Calculated properties

When Sc2Si2O7 (C2/m) is measured, the density is 3.39 g/cm³. r2SCAN gives thortveitite (scandium disilicate) a density of 3.39 g/cm^3 and an atomisation energy per atom of 6.83 eV atom⁻¹.
r2SCAN gives tetragonal RuPdPt7Pb [I4/mmm, No. 139] a B0 of 226 GPa.
HSE06 gives EuNbO4 [C2/c] a maximum local moment m_max of 5.91 Bohr magnetons, a volume magnetization μ0M of 0.92 T and an energy of the lowest non-ferromagnetic order relative to the ferromagnetic state of 0.0 meV per magnetic atom.
HSEsol predicts that monoclinic BaSrP2Se6 [P21, No. 4] has an atomic volume of 27 Å^3/atom.
r2SCAN+rVV10 gives orthorhombic Na2CdSe2 [P212121, No. 19] a theoretical minimum vertical gap between the valence and conduction bands of 1.79 eV.
In the lab, Ta2O5 (Pmmm) shows a volume of 12.73 Å³/atom (diffraction). r2SCAN predicts that lambda-tantalum pentoxide has an atomic volume of 12 Å^3/atom.
r2SCAN+U predicts that triclinic BaFe2(PO4)2 [P1, No. 1] has a total magnetic moment per atom of 0.0 μB per atom.
r2SCAN+U predicts that Cr5V3O16 [P1] has a density of 4.74 g/cm^3 and a density of states at the Fermi level of 0.16 per eV per atom.
r2SCAN+U gives triclinic Fe7O9F3 [P1, No. 1] a maximum local moment m_max of 3.91 Bohr magnetons, a volume magnetization μ0M of 0.29 T and an energy of the lowest non-ferromagnetic order relative to the ferromagnetic state of -240.4 meV per magnetic atom.
PBEsol gives orthorhombic TaVMn [Imma, No. 74] a formation energy from the elements of -0.2 eV atom⁻¹.
a learned potential, on a structure that the potential relaxed and DFT didn't predicts that monoclinic CuNiMoO5 [C2/c, No. 15] has a volume after relaxation with a machine-learning interatomic potential instead of DFT of 12.46 Å^3/atom, an energy of formation ΔEf from a machine-learned interatomic potential at the geometry optimized with that potential rather than DFT of -1.400 eV atom⁻¹ and a ΔE_MLIP vs. competing phases (MLIP-relaxed, not DFT-relaxed) of 135 meV per atom.
r2SCAN predicts that AlTaP2N6 [C2/c] has an atomic volume of 10 Å^3/atom.
r2SCAN gives hexagonal Zr5GaAl3 [P63/mcm, No. 193] a total magnetic moment per atom of 0.0 μB per atom.
HSE06 predicts that monoclinic Tl2CO3 (thallium carbonate) [C2/m, No. 12] has a theoretical minimum vertical gap between the valence and conduction bands of 4.21 eV.
PBE gives monoclinic V3B2O8 [C2/m, No. 12] a density of 4.56 g/cm^3, an energy relative to competing phases of 86 meV per atom, an atomisation energy per atom of 6.38 eV atom⁻¹ and a density of states at the Fermi level of 0.03 per eV per atom.
PBE gives rhombohedral AlSbO3 [R-3, No. 148] an atomic volume of 17 Å^3/atom.